sc arsenic / PBEsol / bulk modulus B_0: 89 GPa; vs experiment: As (R-3m): bulk modulus = 63.1 GPa (298 K)
ScInGa2O6 (R3) / PBEsol / bulk modulus B_0: 182 GPa
orthorhombic Mn2Fe3 (Immm, #71) / PET-OMat-S (machine-learned potential) / bulk modulus B_0: 151 GPa; vs experiment: Mn2Fe3 (alloy, Fm-3m): bulk modulus = 123 GPa (293 K, ultrasonic pulse-echo overlap)
monoclinic AlIn2Ga5As8 (Cm, #8) / MACE-MPA-0 (machine-learned potential) / bulk modulus B_0: 60 GPa
triclinic Al4In2WO12 (P1, #1) / MACE-MPA-0+D3(BJ) (machine-learned potential) / bulk modulus B_0: 181 GPa
MgCdIn4O8 (F-43m) / MACE-MPA-0+D3(BJ) (machine-learned potential) / bulk modulus B_0: 132 GPa
tetragonal ordered InP0.5Sb0.5 (P-4m2, #115) / PBEsol+D3(BJ) / bulk modulus B_0: 58 GPa
Cd2HgS2Te (P3m1) / Stillinger-Weber (force field) / bulk modulus B_0: 53 GPa
orthorhombic ZnCd3Te2Se2 (Fmm2, #42) / r2SCAN / bulk modulus B_0: 48 GPa
trigonal ScGe2SbTe5 (P3m1, #156) / LDA / bulk modulus B_0: 48 GPa
tetragonal WMoGe2Si2 (P4mm, #99) / PET-OMAD-S (machine-learned potential) / bulk modulus B_0: 193 GPa
Si3Ge2Sn (P3m1) / PBEsol / bulk modulus B_0: 72 GPa
tetragonal In2Ga3PAs4 (I-4m2, #119) / PET-OMat-S (machine-learned potential) / bulk modulus B_0: 56 GPa
orthorhombic TaNbAsP (Imm2, #44) / SevenNet-l3i5 (machine-learned potential) / bulk modulus B_0: 189 GPa
tetragonal AgAu (P4/mmm, #123) / MACE-MPA-0 (machine-learned potential) / bulk modulus B_0: 103 GPa
rhombohedral Sc3InGaN5 (R3m, #160) / LDA / bulk modulus B_0: 223 GPa
orthorhombic Al2Cl3F3 (Fmmm, #69) / SevenNet-l3i5 (machine-learned potential) / bulk modulus B_0: 73 GPa
monoclinic RuNiSi2 (P21, #4) / PET-OMat-S (machine-learned potential) / bulk modulus B_0: 211 GPa
monoclinic Hf4Zr4SiCN6 (P2/m, #10) / MACE-MPA-0 (machine-learned potential) / bulk modulus B_0: 225 GPa
monoclinic FeNi2 (P2/m, #10) / EAM (force field) / bulk modulus B_0: 281 GPa
triclinic Ba2Ag4HfZrO8 (P-1, #2) / MACE-MPA-0 (machine-learned potential) / bulk modulus B_0: 81 GPa
Ag2In2Te3Se (Fmm2) / MACE-MPA-0 (machine-learned potential) / bulk modulus B_0: 37 GPa
NbWTi2O8 (Cm) / PBEsol (remark: doubtful: the cell isn't fully relaxed) / bulk modulus B_0: 182 GPa
Cd2SnGeO6 (R3) / PBEsol / bulk modulus B_0: 169 GPa